Simulation summary

With PET-OMat-S (machine-learned potential), we obtain for zircon-type scandium(III) phosphate (under biaxial strain of +0.5% in the (001) plane) a total energy per atom referenced to zero strain of 0.372 meV per atom and an average in-plane stress (tensile positive) of 1.091 GPa.
Calculations on cobalt ditelluride (Pa-3) with LAK (remark: doubtful: it includes the strain energy of another functional's geometry) yield a structural energy difference relative to the Pnnm form of 30.08 meV per atom.
With PET-OMat-S (machine-learned potential), we obtain for Ti5MoC6 (C2/m) a ΔH_f of -0.78 eV/atom.
With GGA-PBEsol, we obtain for ScInN2 (P4/mmm) (-1.5% axial strain in the [001] direction) an average transverse strain of 0.436 %.
With GGA-PBE, we obtain for AuTlO2 (R-3m) a D(E) averaged from about 0.2 eV below to about 0.2 eV above E_F of 0.302 states/eV per atom and a ⟨v_F⟩ of 3.186 10⁵ m/s.
With r2SCAN+D3(BJ), we obtain for SnGeSe4 (P-3m1) (-2.4% axial strain in the [0001] direction) an average transverse strain of 0.245 %.
With r²SCAN, we obtain for Mg3Zn2O5 (R-3m) (under biaxial strain of -1.5% in the (0001) plane) an electron band mass of 0.35 m₀.
With HSE06@PBE, we obtain for InGa3P3As (Cm) (under biaxial strain of -1% in the (001) plane) a calculated minimum direct band gap of 1.795 eV.
Calculations on K2NiF4-type Sr2HfO4 with PBEsol+U yield a calculated minimum direct band gap of 3.763 eV.
With vdW-DF, we obtain for Nb2CN (Fd-3m) (remark: doubtful: it includes the strain energy of another functional's geometry) an energy difference ΔE with respect to the R-3m ordered configuration of 6.481 meV per atom.
With GGA-PBEsol, we obtain for Sn2TiSiO8 (I-4m2) a ΔH_f of -2.18 eV/atom.
With GGA-PBE, we obtain for Rb2NiO2 (I4/mmm) a magnetic moment of 0.40 Bohr magnetons per atom.
With PBE+U, we obtain for Eu3Mg3Sb4 (I-43d) a lattice parameter a of 10.61 Å.
With GGA-PBEsol, we obtain for Na6CSe (P-6m2) (on the lattice of Na6CTe) a D(E) averaged from about 0.2 eV below to about 0.2 eV above E_F of 0.251 states/eV per atom.
With PET-OMAD-S (machine-learned potential), we obtain for rhombohedral perovskite cesium trichlorogermanate (lattice fixed to that of CsGeBr3) a bulk modulus B of 5 GPa.
With GGA-PBEsol, we obtain for Fe3Co2Pt (P4/mmm) an average volume per atom of 11.9 Å^3/atom.
Calculations on tetragonal barium dicarbide (I4/mmm) with GGA-PBEsol yield a static dielectric constant ε_0 of 12.1.
Calculations on zinc-blende TiC (F-43m) with GGA-PBEsol yield an average volume per atom of 12.9 Å^3/atom. In the lab, TiC (Fm-3m) shows a volume of 10.13 Å³/atom (diffraction).
Calculations on orthorhombic germanium(II) selenide with rev-vdW-DF2 yield a relative energy (rocksalt phase = 0) of -3.26 meV per atom.
With r²SCAN, we obtain for BiSbSe3 (R3m) (2 GPa) an average volume per atom of 25.9 Å^3/atom.
Calculations on In2TeS (R-3m) (0.5 GPa) with GGA-PBE yield a D(E) averaged from about 0.2 eV below to about 0.2 eV above E_F of 0.514 states/eV per atom and a ⟨v_F⟩ of 6.900 10⁵ m/s.
With r²SCAN, we obtain for SiGe (P63/mmc) (remark: doubtful) a D(E) averaged from about 0.2 eV below to about 0.2 eV above E_F of 0.314 states/eV per atom.
Calculations on Cu2AuSn (Fm-3m) (lattice fixed to that of Cu2CoSn) with r²SCAN (remark: doubtful) yield a mean nearest-neighbour (NN) spacing of 2.608 Å and an average distance from the Au site to its 8 nearest neighbors of 2.608 Å.
With r²SCAN, we obtain for Pd6GeSi2 (P-6) (under biaxial strain of +3% in the (0001) plane) (remark: doubtful: the k-mesh, or the interpolation on it, may be too coarse) a D(E) averaged from about 0.2 eV below to about 0.2 eV above E_F of 0.216 states/eV per atom.
Calculations on ZnSnO2 (P4mm) with LDA yield an electron band mass of 0.47 m₀.
Calculations on face-centered cubic elemental ruthenium with GGA-PBE yield a bulk modulus B of 306 GPa. As measured, Ru (hexagonal, P63/mmc) has a bulk modulus of 321 GPa.
With PET-OMAD-S (machine-learned potential), we obtain for sodium bismuth disulfide (R-3m) (-1.5% biaxial (0001) strain at constant perpendicular cell length) (remark: without LO-TO splitting) a highest optical phonon frequency at Γ of 263 cm^-1.
Calculations on PtNi2GeSi2 (Pmm2) (8 GPa) with GGA-PBEsol yield a first-shell Si bond distance (max.) of 2.747 Å and a volume change of -4.142 %.
Calculations on In2GaNAs2 (P3m1) with r²SCAN (remark: doubtful: it includes the strain energy of another functional's geometry) yield a ΔH_f of -0.19 eV/atom.
With GGA-PBEsol, we obtain for CoNiCu2 (R-3m) a lattice parameter a of 2.469 Å, a c-axis lattice parameter of 24.61 Å, a theoretical density of 9.385 g/cc and a mean nearest-neighbour (NN) spacing of 2.469 Å.
Calculations on La4O4SSe (P2/m) (+1.2% biaxial strain in the (001) plane) with SevenNet-0 (machine-learned potential) yield a total energy per atom referenced to zero strain of 2.590 meV per atom and an average in-plane stress (tensile positive) of 1.663 GPa.
Calculations on 6H-SiC (P63mc) with PBE+D3(BJ) yield a calculated minimum direct band gap of 3.136 eV. Experiment gives SiC (3C, F-43m) a smallest direct gap of 6.0 eV (298 K).